Computed values

r2SCAN meta-GGA run on Ce-Cu-Ga-Al compound CeCu₄Ga₄Al₄ (I4/mmm) finished: bulk modulus K = 105 GPa
r2SCAN meta-GGA run on CuSn₂As₃ (copper tin arsenide) (Cc) finished: bulk modulus K = 63 GPa
r2SCAN meta-GGA run on TmTaB4 (Pbam) finished: bulk modulus K = 223 GPa
r2SCAN meta-GGA run on La2Hg3 (Cmcm) finished: bulk modulus K = 53 GPa
r2SCAN meta-GGA run on ZrNb3In2C2 (P3m1) finished: bulk modulus K = 160 GPa
r²SCAN+rVV10 run on Cu₂CdSnS₄ (copper cadmium tin sulfide) (Pmn2₁) finished: bulk modulus K = 75 GPa
r2SCAN meta-GGA run on AgGaAl₄S₈ (silver gallium aluminum sulfide) (P-42m) finished: bulk modulus K = 44 GPa
r2SCAN meta-GGA run on Sr-Rh-Al compound SrRh₂Al₁₀ (Cmcm) finished: bulk modulus K = 110 GPa
r2SCAN meta-GGA run on Ag₂GeO₃ (P2₁2₁2₁) finished: bulk modulus K = 89 GPa
r2SCAN meta-GGA run on Ca3Ni4Sn4 (I-43m) finished: bulk modulus K = 80 GPa
r2SCAN meta-GGA run on epsilon-Al₈Fe₅ finished: bulk modulus K = 133 GPa
r2SCAN meta-GGA run on VAs₆O₁₂ (R-3) finished: bulk modulus K = 21 GPa
r2SCAN meta-GGA run on Nb-V compound Nb₈V (I4/mmm) finished: bulk modulus K = 163 GPa
r²SCAN+rVV10 run on RbCuO (I4/mmm) finished: bulk modulus K = 33 GPa
r²SCAN+rVV10 run on Ta-Be compound Ta₃Be₂ (P4/mbm) finished: bulk modulus K = 197 GPa
r2SCAN meta-GGA run on Sr2RuTaO6 (P4/mmm) finished: bulk modulus K = 189 GPa
r2SCAN meta-GGA run on NbNiAs2 (Pnma) finished: bulk modulus K = 159 GPa
r²SCAN+D4 run on Li₅BiS₄ (lithium bismuth sulfide) (Immm) finished: bulk modulus K = 41 GPa
r2SCAN meta-GGA run on Hf6NiBi2 (P-62m) finished: bulk modulus K = 121 GPa
r2SCAN meta-GGA run on Zn₄SeS₃ (R3m) finished: bulk modulus K = 75 GPa
r2SCAN meta-GGA run on wurtzite CdO finished: bulk modulus K = 100 GPa [measured: CdO (Fm-3m): bulk modulus 150 GPa (powder, high-pressure X-ray diffraction)]
r²SCAN+rVV10 run on CaNb₃O₆ (calcium niobium oxide) (Immm) finished: bulk modulus K = 191 GPa
r2SCAN meta-GGA run on ThBN (Cmcm) finished: bulk modulus K = 197 GPa
r²SCAN+U run on Na₂CrF₄ (sodium chromium fluoride) (P2₁/c) finished: bulk modulus K = 51 GPa
r2SCAN meta-GGA run on Sr₂LuPt₇P₃ (strontium lutetium platinum phosphide) (I-4m2) finished: bulk modulus K = 150 GPa
r2SCAN meta-GGA run on CuRh2O4 (I41/amd) finished: bulk modulus K = 176 GPa
r2SCAN meta-GGA run on Y₂Ge (yttrium germanide) (Pnma) finished: bulk modulus K = 67 GPa
r²SCAN+rVV10 run on Sn2SiSe6 (C2/c) finished: bulk modulus K = 17 GPa
r2SCAN meta-GGA run on Mg₂GeSiN₄ (Pc) finished: bulk modulus K = 174 GPa
r2SCAN meta-GGA run on Hf₃Zr₂N₄ (hafnium zirconium nitride) (C2/m) finished: bulk modulus K = 228 GPa
r²SCAN+rVV10 run on In₄S₃ (indium sulfide) (Pnnm) finished: bulk modulus K = 36 GPa
r2SCAN meta-GGA run on Y₆Ir₂O (yttrium iridium oxide) (C2/m) finished: bulk modulus K = 65 GPa